First-principles data

rock-salt CaSe(001) surface, slab thickness = 14.7 Å | GGA-PBEsol | electron affinity χ: 2.78 eV; vs experimental value: CaSe (Fm-3m): electron affinity 2.32 eV (temperature dependence of conductivity and thermionic emission)
AlBN2 (R3m), (11-20) surface, 8.5 Å film | GGA-PBEsol | electron affinity χ: 2.66 eV
Sn2SeTe (R-3m), (11-20) surface, 8.6 Å film | HSE | electron affinity χ: 3.80 eV
Li2ZnGeO4(010) surface (C2/m), slab thickness = 5.8 Å | PBE+D3 | electron affinity χ: 3.41 eV
Mg2SSe (R3m), (11-20) surface, 10.3 Å film | r²SCAN | electron affinity χ: 3.02 eV
Ge2N2O(010) surface (Cmc2_1), slab thickness = 11.7 Å | HSE06@PBE | electron affinity χ: 4.52 eV
monoclinic GaAlO3(100) surface (C2/m), slab thickness = 17.5 Å | GGA-PBE | electron affinity χ: 3.65 eV
WSeTe (Pnnm), sheet, 2 layers | DFT-LDA | electron affinity χ: 3.91 eV
SnSb2Te4, isolated sheet | DFT-LDA | electron affinity χ: 4.46 eV
InGa2Al2Sb5(11-20) surface (R3m), slab thickness = 8.9 Å | DFT-LDA | electron affinity χ: 4.13 eV
ZrSnS4(110) surface (Imma), slab thickness = 7.6 Å | HSE06@PBE | electron affinity χ: 4.80 eV
Sb4S3Te3 (C2/m), isolated sheet, layer count 2 | r²SCAN+D3(BJ) | electron affinity χ: 4.57 eV
CaHF(110) surface (F-43m), slab thickness = 7.6 Å | PBE+D3(BJ) | electron affinity χ: 0.67 eV
wurtzite AlSb(10-10) surface, slab thickness = 11.3 Å | SCAN | electron affinity χ: 3.84 eV; vs experimental value: AlSb (zincblende, F-43m): electron affinity 3.65 eV
MgSiO3(100) surface (C2/m), slab thickness = 12.3 Å | GGA-PBEsol | electron affinity χ: 3.24 eV
KAsF6(11-20) surface (R-3), slab thickness = 7.4 Å | r²SCAN | electron affinity χ: 3.63 eV
Ta2O5(010) surface (Cmmm), slab thickness = 13.0 Å | GGA-PBEsol | electron affinity χ: 4.75 eV; vs experimental value: Ta2O5 (phase not stated): electron affinity 3.3 eV
alpha-cristobalite SiO2(001) surface, slab thickness = 12.0 Å | PBE+D3 | electron affinity χ: 4.01 eV; vs experimental value: SiO2 (amorphous): electron affinity 0.9 eV (300 K, approximate)
AlAs(110) surface, slab thickness = 10.0 Å | HSEsol | electron affinity χ: 4.40 eV; vs experimental value: AlAs (zincblende, F-43m): electron affinity 3.5 eV (298 K)
NaSbO2(001) surface (C2/c), slab thickness = 4.4 Å | TPSS | electron affinity χ: 2.16 eV
Sn2GeSSe5, isolated sheet | GGA-PBEsol (remark: doubtful) | electron affinity χ: 5.48 eV
InGaSeTe, isolated sheet | WC (remark: doubtful) | electron affinity χ: 4.32 eV
GeSi3(001) surface (Cmcm), H-terminated 7.8 Å slab | revTPSS | electron affinity χ: 3.54 eV
TiSeTe, isolated sheet | GGA-PBEsol | electron affinity χ: 5.27 eV
In2AlNAs2(100) surface (Imm2), slab thickness = 5.8 Å | r²SCAN | electron affinity χ: 4.59 eV
wurtzite MgSe(10-10) surface (P6_3mc), slab thickness = 14.6 Å | DFT-LDA | electron affinity χ: 3.88 eV
HAlO2, isolated sheet | HSE06@PBE | electron affinity χ: 1.12 eV
GeSiN2O(100) surface (P2_1), slab thickness = 9.7 Å | r²SCAN+D3(BJ) | electron affinity χ: 3.70 eV
Ga3Al2P5(11-20) surface (R3m), slab thickness = 7.8 Å | WC | electron affinity χ: 4.13 eV
CaAl2Si2, (11-20) film, about 8 Å thick | GGA-PBEsol | electron affinity χ: 3.37 eV
M'-YTaO4 (P2/c), (010) surface, 5.5 Å film | GGA-PBE | electron affinity χ: 2.93 eV
V2MoO8, sheet | HSE (remark: doubtful) | electron affinity χ: 6.99 eV